First-principles data

Fe3 Ni5 [No. 166], P = 5 GPa
functional: PBEsol
total magnetic moment per atom: 1.3 Bohr magnetons per atom

Se10 Sn3 Zr2 [No. 12], uniaxially strained by -0.8% along [010]
functional: LDA
cell volume per atom: 25 Å3/atom

Ga12 Mo1 [No. 204]
functional: PET-OMat-S (machine-learned potential)
longitudinal wave speed c_L in a polycrystal: 1.784 km s⁻¹
isotropic aggregate V_S: 1.161 km s⁻¹
Debye temperature derived from elastic moduli: 145.6 K

Cs2MnF4 (cesium tetrafluoromanganate(II)) [No. 139]
functional: r2SCAN
max. atomic spin moment m_s: 4.616 Bohr magnetons

Hg4 S1 Se3 [No. 8]
functional: MVS
remark: doubtful: the cells may differ in a second way, such as a distortion that only some of them made, so their differences needn't come from the stated change
R at 589 nm: 24.15 %

Fe2 Pt1 Rh5 [No. 139], under biaxial strain of -1.5% in the (001) plane
functional: PBEsol+DMFT
largest long-lived d-shell local moment in the paramagnetic state: 2.588 Bohr magnetons
maximum instantaneous local moment of a d shell: 2.849 Bohr magnetons

MoB [I41/amd], +1% uniaxial strain along [001]
functional: vdW-DF2
cell volume per atom: 11 Å3/atom
lab value: unstrained MoB (I41/amd): volume = 10.23 Å³/atom (diffraction)

Al1 Au6 Ba2 Tl5 [No. 6]
functional: PET-MAD-S 1.6 (machine-learned potential)
cell volume per atom: 26 Å3/atom

As1 Lu2 O2 [No. 139]
functional: HSEsol
DOS within ~0.2 eV of E_F: 0.116 states/eV per atom

GeO2 (germanium dioxide) [No. 141]
functional: rigid-ion Morse (force field)
cell volume per atom: 10 Å3/atom
lab value: GeO2 (P42/mnm): volume = 9.23 Å³/atom (diffraction)

Pt5Ag [P4/mmm], -0.8% biaxial strain in the (100) plane
functional: WC
DOS within ~0.2 eV of E_F: 1.443 states/eV per atom

Hf2 Ir3 Ru3 Sc3 Zr1 [No. 44], under biaxial strain of -1.5% in the (010) plane
functional: HSE06
computed band gap E_g: 0.0 eV

Cd2 Cu1 Ga1 S4 [No. 121]
functional: GLLB-SC
hole effective mass (harmonic mean over directions): 0.833 m₀

Mg2Cd3ZnO6 [P2/m], -0.5% uniaxial strain along [010]
functional: r2SCAN
average electron effective mass: 0.21 m₀

BaSiO3 [P212121], -2.4% biaxial strain in the (100) plane
functional: PBEsol
cell volume per atom: 15 Å3/atom

C14H10N4O4 [P-1], at 0.5 GPa
functional: r2SCAN+D3(BJ)
cell volume per atom: 10 Å3/atom
lab value: C14H10N4O4 (P-1) at ambient pressure: volume = 10.53 Å³/atom (298 K, diffraction)

Ba1 Li4 Sr2 [No. 71]
functional: HISS
remark: doubtful: it relaxed to a cell whose proportions differ from the given one's by over 8%
DOS within ~0.2 eV of E_F: 0.683 states/eV per atom

H-type lanthanum disilicate [No. 2], uniaxially strained by -0.75% along [010]
functional: PBEsol
elastic strain energy: 0.343 meV per atom
uniaxial normal stress (compression negative): -1.141 GPa

Ti5Co6Cu [Immm]
functional: PBEsol
heat of formation: -0.4 eV per atom

Ag1 Au1 S4 Si1 Zn1 [No. 82]
functional: PET-MAD-S 1.6 (machine-learned potential)
heat of formation: -0.5 eV per atom

V2CrRuN4 [P3m1], -3.6% uniaxial strain along [1-100]
functional: PBEsol+DMFT
largest long-lived d-shell local moment in the paramagnetic state: 0.216 Bohr magnetons
maximum instantaneous local moment of a d shell: 1.878 Bohr magnetons
quasiparticle mass enhancement: 1.279

Al (aluminum), +2.25% [001]/[110] shear strain
functional: mTASK
DOS within ~0.2 eV of E_F: 0.283 states/eV per atom
mean Fermi speed: 17.14 10⁵ m/s

Ca1 O6 Pt2 Sr1 [No. 12]
functional: r2SCAN
cell volume per atom: 12 Å3/atom

C10H4F2O2S [No. 62]
functional: HSE06+D3
computed minimum vertical band gap: 4.673 eV
Voigt–Reuss–Hill shear modulus: 5.24 GPa
polycrystalline Young's modulus (Hill): 13.66 GPa
Poisson's ratio from the Hill-averaged bulk and shear moduli: 0.304

brookite TiO2 [Pbca], +1.5% uniaxial strain along [100]
functional: TM
computed minimum vertical band gap: 2.377 eV
lab value: unstrained TiO2 (brookite, Pbca): band gap = 3.0 eV

double perovskite Ba2MgUO6, (111) biaxial strain, ε_∥ = +3%, ε_⊥ = 0
functional: PBEsol
lowest ω_opt(Γ) (< 0 if imaginary): -79.16 cm-1
average electronic part of the relative permittivity: 4.349
zero-frequency electronic refractive index (directional average): 2.086
optical birefringence (extraordinary minus ordinary): -0.007

Ru4Co2PdNi [Amm2]
functional: r2SCAN
lattice constant a: 4.229 Å
cell length b: 5.307 Å
c-axis length: 9.100 Å
ρ: 11.17 g/cm^3
average distance from each atom to its closest neighbor: 2.557 Å

Hf4 S6 Se4 Zr1 [No. 156], P = 1 GPa
functional: HSE06+D3
cell volume per atom: 23 Å3/atom

As1 Ca1 N1 Sr2 [No. 123]
functional: r2SCAN
heat of formation: -1.1 eV per atom

Nb3 Ta8 [No. 12], (001) biaxial strain, ε_∥ = -3%, ε_⊥ = 0
functional: PBEsol
DOS within ~0.4 eV of E_F: 1.259 states/eV per atom
elastic strain energy: 49.18 meV per atom
mean in-plane stress σ_∥ (positive = tensile): -15.47 GPa

ZrSn2S4Se2 [Cm], +0.8% uniaxial strain along [010]
functional: LDA
computed minimum vertical band gap: 0.735 eV

Cu2 Ga1 In1 Te4 [No. 38]
functional: r2SCAN
ρ: 5.911 g/cm^3
average distance from each atom to its closest neighbor: 2.614 Å